Ba<sub>2</sub>AlTaO<sub>6</sub> [Fm-3m]
functional: AM05
volume: 12.7 A^3/atom

YIn2Ga9N12 [P1]
functional: DFT (PBE)
volume: 12.9 A^3/atom

InAl3N4 [P3m1], on the lattice of InGa3N4
functional: DFT (PBE)
calculated E<sub>g</sub>^dir: 1.236 eV

WTeMo<sub>2</sub>O<sub>12</sub> [P4], biaxial ε<sub>∥</sub> = -0.75%, (100) plane
functional: GLLB-SC
remark: doubtful
m<sub>h</sub>* (harmonic average over directions): 1.861 m_e

Al3PAs2 [P3m1]
functional: WC
transverse wave speed c<sub>T</sub> in a polycrystalline solid: 3.555 km/s
Debye temperature from elastic constants: 419.9 K

beta-GaN
functional: DFT (PBEsol)
E − E<sub>WZ</sub>: 5.84 meV per atom

FeMnCdPb [P4mm]
functional: DFT (PBEsol)
total magnetic moment per atom: 1.50 μB/atom

SrAl<sub>2</sub>SnO<sub>6</sub> [P-3m1]
functional: rSCAN
calculated E<sub>g</sub>^dir: 1.461 eV

LiCNS [P6<sub>3</sub>mc]
functional: DFT (PBEsol)
Debye temperature from elastic constants: 238.2 K

La<sub>3</sub>FeAl<sub>2</sub>O<sub>9</sub> [P4/mmm]
functional: DFT (PBE)
volume: 11.2 A^3/atom

tetragonal PbTiO<sub>3</sub>, biaxial ε<sub>∥</sub> = +1%, (001) plane
functional: PET-MAD-S 1.6 (machine-learned potential)
remark: doubtful: it relaxed to a cell whose proportions differ from the given one's by over 8%
elastic strain energy: 1.144 meV per atom
average in-plane stress (tensile positive): 1.393 GPa

ordered NiSi<sub>0.25</sub>Ge<sub>0.75</sub> [Pmn2<sub>1</sub>], uniaxial strain ε = +1.5% along [001]
functional: PET-OMat-S (machine-learned potential)
elastic strain energy: 0.885 meV per atom
uniaxial stress σ (positive in tension): 1.424 GPa

Li<sub>2</sub>RhScO<sub>4</sub> [P-3m1]
functional: DFT (PBE)
volume: 12.4 A^3/atom

Pb<sub>3</sub>Si [P-4m2], with the lattice vectors of Sn<sub>3</sub>Si
functional: RPBE
density of states within about 0.2 eV of the Fermi energy: 0.197 states/eV per atom

Ti<sub>2</sub>WNiSi<sub>4</sub> [Pm]
functional: DFT (PBEsol)
density of states within about 0.2 eV of the Fermi energy: 0.475 states/eV per atom

Zr<sub>4</sub>C<sub>3</sub> [R-3m]
functional: DFT (PBEsol)
volume: 14.6 A^3/atom

Fe<sub>2</sub>Pt<sub>3</sub>Pd<sub>3</sub> [P4mm], biaxial ε<sub>∥</sub> = +0.8%, (001) plane
functional: EAM (force field)
volume: 14.0 A^3/atom

Si<sub>3</sub>C<sub>5</sub>, two-dimensional (2D) nanosheet
functional: HSE06 hybrid DFT
remark: doubtful
electron affinity: 3.80 eV

CaPd [Pm-3m], with the lattice vectors of CaHg
functional: DFT (PBEsol)
mean nearest-neighbour distance: 3.223 Å
mean Pd-site bond distance (CN = 8): 3.223 Å

Fe<sub>2</sub>Co<sub>3</sub>Pt [Cmmm], +1.6% equibiaxial strain in (100), other strain components zero
functional: EAM (force field)
elastic strain energy: 8.943 meV per atom
average in-plane stress (tensile positive): 7.497 GPa

TaV<sub>2</sub>MoSe<sub>6</sub> [R3]
functional: DFT-LDA
remark: doubtful
calculated band-gap energy: 0.00 eV

SrZn<sub>2</sub>Sb<sub>2</sub> [P-3m1]
functional: DFT (PBE)
volume: 27.9 A^3/atom
lab value: volume = 27.06 Å³/atom (diffraction)

NiAs-type BaO, uniaxial strain ε = -0.8% along [1-100]
functional: vdW-DF
calculated band-gap energy: 2.50 eV
lab value: unstrained BaO (rocksalt, Fm-3m): band gap = 4.0 eV

MoVS<sub>4</sub> [P-6m2], P = 1 GPa
functional: DFT-LDA
remark: doubtful
volume: 16.0 A^3/atom